Calculated properties

Pb3GeSn2 in P3m1, (11-20) surface, 7.1 Å film by PET-OMAD-S (machine-learned potential) → surface energy 0.36 J/m2
(110)-oriented cubic CdS surface in F-43m, no. 216, 12.4 Å slab by HSEsol → ionization potential 6.70 eV [lab value: CdS (phase not stated): ionisation energy = 6.7 eV (single crystal, (110) face, 1x1 surface)]
hexagonal YC<sub>6</sub> in P6<sub>3</sub>/mmc, no. 194, neutral interstitial carbon, 42-atom supercell by vdW-DF → density of states within about 0.4 eV of the Fermi level 0.200 states/eV per atom
monoclinic ordered Hg<sub>0.125</sub>Zn<sub>0.875</sub>S in Pm, no. 6 by GGA-PBE → hole mass (harmonic mean over directions) 0.471 m_e
trigonal VTaC in P-3m1, no. 164, zirconium on the vanadium site, 1 of 8 replaced by PET-OMAD-S (machine-learned potential) → substitution energy 0.24 eV
(010)-oriented orthorhombic GaIn<sub>2</sub>P<sub>3</sub> surface in Imm2, no. 44, 6.1 Å slab by HSE06@PBE → theoretical smallest direct gap 1.700 eV
wurtzite MgO, neutral vacancy on the magnesium sublattice, 36-atom supercell by GGA-PBEsol → net spin moment of the cell 2 μB, largest spin moment on one atom 0.414 μB
Hg2In3GaSe8 in C2 by GGA-PBE → electron effective mass 0.11 m_e
orthorhombic Zr<sub>3</sub>MgSi<sub>4</sub> in Imm2, no. 44 by r2SCAN meta-GGA → density of states within about 0.4 eV of the Fermi level 0.335 states/eV per atom
trigonal SnTiSi<sub>2</sub>O<sub>8</sub> in P3m1, no. 156 by rigid-ion Morse (force field) → volume 21.2 Å³/atom
BN in P-6m2, sheet, 2 layers by HSE06 hybrid DFT (remark: doubtful: differences from other cells or methods may come from unequal k-meshes, smearings or other settings) → theoretical band gap 5.76 eV [lab value: BN (P-6m2): optical gap = 6.15 eV (nanostructure, 1 layer, 4 K, deep-UV reflectance contrast)]
ZrTiCo2Sb2 in P-4m2 by GGA-PBEsol → hole mass (harmonic mean over directions) 1.155 m_e, energy of mixing from TiCoSb and ZrCoSb in the F-43m structure 17.94 meV/atom
CdHgZn2S4 in R3m, neutral Cd vacancy, 32-atom cell by GGA-PBEsol (remark: doubtful: the moment doesn't fit the electron count, so bands are partly filled on this k-mesh) → net spin moment of the cell 0.671 μB, largest spin moment on one atom 0.086 μB
LaSbTe in P4/nmm, (100) surface, 4.4 Å film by GGA-PBE → mean distance to the nearest neighbour 3.069 Å, distance between the film's outermost nuclei 3.780 Å, shortest distance between two atoms 2.970 Å
NaMo3S3 in P63/m, (0001) surface, 6.6 Å film by DFT-LDA → work function 4.50 eV
α-cristobalite SiO2 in P41212 by PBE0@PBE → theoretical widest gap near the Fermi level 8.169 eV, theoretical gap between filled and empty levels 8.169 eV [lab value: SiO2 (quartz, P3121): band gap = 9.0 eV (approximate)]
(110)-oriented cubic HgTe surface in F-43m, no. 216, 6.9 Å slab by GGA-PBEsol → theoretical band gap 0.78 eV [lab value: bulk HgTe (zincblende, F-43m): band gap = 0.0 eV (298 K, zero-gap, direct)]
trigonal GeSi<sub>11</sub> in P3m1, no. 156, neutral silicon on the germanium site, silicon-rich, 48 atoms/cell by GGA-PBEsol (remark: doubtful) → formation energy 0.22 eV
(010)-oriented orthorhombic ordered Sn<sub>0.5</sub>Ge<sub>0.5</sub>O<sub>2</sub> surface in Cmmm, no. 65, 13.3 Å slab by HSE06@PBE → theoretical band gap 2.29 eV
cubic Si<sub>4</sub>GeC<sub>3</sub> in P-43m, no. 215, neutral silicon on the carbon site, 32-atom cell, chemical potentials of the pure elements by PET-OMat-S (machine-learned potential) → formation energy 0.70 eV
sapphire (Al<sub>2</sub>O<sub>3</sub>), neutral interstitial oxygen, aluminum-rich, 40 atoms/cell by GGA-PBE → formation energy 8.75 eV
rhombohedral GeSiCSn in R3m, no. 160 by optB86b-vdW (remark: doubtful: it includes the strain energy of another functional's geometry) → formation energy 0.37 eV/atom
In2Al3P4As in R3m, Sn substituting for In (next to 4 P), 1 in 8 by TPSS (remark: doubtful: it includes the strain energy of another functional's geometry) → substitution energy 1.14 eV
Ti8N5 in P-4m2, neutral C interstitial, 26-atom cell, Ti-rich by GGA-PBEsol → formation energy -1.74 eV